Task: estimate the DFT (PBE) result for cubic ScNiSi [F-43m].
Answer: volume 16.4 Å³ per atom
Measurements on ScNiSi (Pnma) find a volume of 14.81 Å³/atom (diffraction).